DFT results

Mn2STe in R-3m, rhombohedral by PBEsol (remark: doubtful) → DOS within ~0.2 eV of EF 0.256 states/eV per atom
PbMg5S3Se3 in Cm by PBEsol → enthalpy of formation -1.13 eV atom⁻¹
Ni3Sn2Sb2 in C2/m, monoclinic by PBE → DOS within ~0.2 eV of EF 0.401 states/eV per atom
H3OF, sheet by PBE+D2 → calculated E_gap 7.10 eV
WC-type TaC in P-6m2 by LDA → DOS within ~0.2 eV of EF 0.805 states/eV per atom, mean Fermi speed 3.774 10⁵ m/s
Zr2N2O in P1, triclinic, -4.5% uniaxial strain along [001], other dimensions held by PBE (remark: doubtful) → electron band mass 0.90 m₀
InGaSb2 in P3m1, trigonal, at 0.5 GPa by PET-OMat-S (machine-learned potential) → min. optical phonon freq. at Γ (imag. as negative) 31.04 1/cm
zinc-blende InP in F-43m, cubic by r²SCAN (remark: without LO-TO splitting) → ω_max(Γ) 296 1/cm [observed: highest zone-centre phonon 308.2 cm⁻¹ (zincblende, 4.2 K, quoted from earlier work)]
HfN in P63/mmc, +1.5% biaxial strain in the (0001) plane by PBEsol → volume per atom 11.7 Å3/atom [observed: unstrained HfN (Fm-3m): volume 11.53 Å³/atom (diffraction)]
YSc2N3 in P-3m1, trigonal, -3% biaxial strain in the (0001) plane by PBEsol → DOS within ~0.2 eV of EF 0.039 states/eV per atom, strain energy Es 32.09 meV per atom, average in-plane stress (σxx + σyy)/2 (tensile > 0) -14.49 GPa
TiSiO4 in C2/m by r²SCAN → calculated minimum direct band gap 3.159 eV
Cu2O in Pn-3m by HSE06 → calculated minimum direct band gap 2.099 eV [observed: band gap 2.17 eV (300 K, direct)]
Fe2CoNi in P4/mmm, tetragonal, +1% biaxial strain in the (001) plane by PBEsol → volume per atom 11.0 Å3/atom
Sr3NbRu2O9 in Cmmm, orthorhombic, -2% biaxial strain in the (001) plane by MACE-MPA-0 (machine-learned potential) → strain energy Es 8.671 meV per atom, average in-plane stress (σxx + σyy)/2 (tensile > 0) -5.624 GPa
CdI2-type MgBr2 by PET-MAD-S 1.6+D3(BJ) (machine-learned potential) (remark: without LO-TO splitting) → ω_max(Γ) 320 1/cm
RbKCd2F6 in Fm-3m, cubic by PW91 (remark: doubtful) → hole effective mass (harmonic mean over directions) 0.921 m₀
BiSb3Te6 in R3m, rhombohedral, -1% biaxial strain in the (0001) plane by LDA → strain energy Es 1.473 meV per atom, average in-plane stress (σxx + σyy)/2 (tensile > 0) -0.762 GPa
W4Se5Te3 in P3m1, -2.25% uniaxial strain along [1-100] by PBE+D3(BJ) (remark: doubtful: the gap is so narrow that the bands may be inverted) → hole effective mass (harmonic mean over directions) 1.353 m₀
MgAl2O4 spinel in Fd-3m, cubic by PBEsol → mass density 3.544 g/cm3, ⟨dNN⟩ 1.927 Å, cell parameter a 8.109 Å, average distance from the Al site to its 6 nearest neighbors 1.924 Å [observed: density 3.55 g/cm³ (spinel, specific gravity of mineral), a = 8.084 Å (spinel, sample treated at 2100 C)]
ZnMnO2 in P4mm by LDA → DOS within ~0.2 eV of EF 0.225 states/eV per atom, mean Fermi speed 5.276 10⁵ m/s, spin polarization around the Fermi energy 24.48 %, maximum atom-resolved spin moment 3.869 Bohr magnetons
beta-Li3PO4, +1.6% uniaxial strain along [001] by rSCAN → calculated E_gap 6.48 eV [observed: unstrained Li3PO4 (γ, Pnma): band gap 8.0 eV (single crystal)]
MnTe in Cmc21, orthorhombic, +0.75% uniaxial strain along [010] by PBEsol (remark: doubtful) → electron band mass 1.02 m₀
Sr2HfRuO6 in I4/m, tetragonal, on the lattice of Sr2TiRuO6 by PBEsol → DOS within ~0.2 eV of EF 0.253 states/eV per atom, spin polarization around the Fermi energy -86.79 %
ZnSnPbCl6 in P312, trigonal, on the lattice of CdSnPbCl6 by WC (remark: doubtful) → hole effective mass (harmonic mean over directions) 0.708 m₀